Q: What does LDA give for ordered HgSe0.75Te0.25 [Cm, no. 8] (remark: doubtful)?
A: The volume is 29.5 Å³ per atom.

Q: What does PBEsol give for PbSbS2Br [C2/m, no. 12] (+1% [100] uniaxial strain)?
A: The volume is 27.7 Å³ per atom.

Q: What does PBE+D3(BJ) give for Cs3Cl2Br [P-6m2]?
A: The volume is 43.6 Å³ per atom.

Q: What does PET-MAD-S 1.6 (machine-learned potential) give for Sc3GaO6 [R3, no. 146] ((11-20) in-plane biaxial strain of +3%)?
A: The volume is 11.5 Å³ per atom.

Task: estimate the PET-OMat-S (machine-learned potential) result for Y3Ag4 [R-3, no. 148].
Answer: volume 23.4 Å³ per atom

Task: estimate the PET-OMat-S (machine-learned potential) result for K2SeO [P63mc, no. 186] (+0.8% [0001] uniaxial strain).
Answer: volume 27.1 Å³ per atom

Q: What does PBEsol give for SiO2 [P6222, no. 180] ((11-20) in-plane biaxial strain of -3%)?
A: The volume is 13.4 Å³ per atom.
Experiment gives unstrained SiO2 (P6222) a volume of 13.23 Å³/atom (diffraction).

Task: estimate the MACE-MPA-0 (machine-learned potential) result for Li2NbTaO6 [R3, no. 146].
Answer: volume 11.7 Å³ per atom